Simulation summary

Task: estimate the DFT-LDA result for NbV2CN2 (Amm2) (remark: doubtful: it includes the strain energy of another functional's geometry).
Answer: formation enthalpy -1.2 eV/atom

Q: What does r²SCAN0 give for Al2B2GaSb5 (R3m, no. 160)?
A: The calculated minimum direct band gap is 1.017 eV.

Q: What does PET-OMAD-S+D3(BJ) (machine-learned potential) give for NaSSeY (R3m, no. 160)?
A: The Voigt–Reuss–Hill shear modulus is 30.48 GPa, the Hill Young's modulus EH is 75.85 GPa, the elastic stiffness coefficient c11 is 107.4 GPa, the elastic stiffness coefficient c12 is 29.48 GPa, the elastic stiffness coefficient c13 is 29.52 GPa and the elastic stiffness coefficient c33 is 65.26 GPa.

Q: What does DFT-LDA give for B2NiY (Amm2, no. 38)?
A: The density of states N(E) averaged over approximately EF ± 0.2 eV is 0.651 states/eV per atom and the mean magnitude of the group velocity on the Fermi surface is 2.599 10⁵ m/s.

Task: estimate the DFT (PBEsol) result for ordered Cd0.25Zn0.75Se0.75Te0.25 (Pmm2, no. 25) (remark: doubtful).
Answer: ε(0) 11

Task: estimate the r2SCAN meta-GGA result for AlPt2 (Cmc21, no. 36) (remark: without LO-TO splitting).
Answer: highest-frequency Γ mode without LO–TO splitting 359 cm^-1

Task: estimate the DD-PBE0 result for Ga2SSeTe2Zn (P1, no. 1) (-1% biaxial strain in the (100) plane).
Answer: calculated band gap 2.0 eV

When CsSbO2 (C2/c) is measured, a = 8.102, b = 9.772, c = 5.576 Å (single crystal, 293 K, single-crystal X-ray diffraction, on the paper's own axes).
Task: estimate the r2SCAN meta-GGA result for CsSbO2 (C2/c).
Answer: lattice constant a 8.118 Å, cell length b 10.01 Å, length of lattice vector c 5.573 Å, calculated density 4.944 g/cm^3, average nearest-neighbour interatomic distance 2.232 Å and interaxial angle β in the conventional cell 121.7 degrees

As measured, Ag3AuS2 (P4132) has a volume of 19.13 Å³/atom (diffraction).
Task: estimate the r2SCAN meta-GGA result for Ag3AuS2 (R-3m).
Answer: volume 25 A^3/atom

Q: What does HSE06 hybrid DFT give for ZrZnGa (F-43m) (on the lattice of ZrCuGa)?
A: The calculated band gap is 0.0 eV.

Task: estimate the DFT (PBEsol) result for SiSn (Iba2).
Answer: density of states N(E) averaged over approximately EF ± 0.2 eV 0.227 states/eV per atom

Q: What does r²SCAN+rVV10 give for SrPbBr4 (P2/m)?
A: The highest zone-center phonon frequency of the computed cell is 162.2 cm^-1.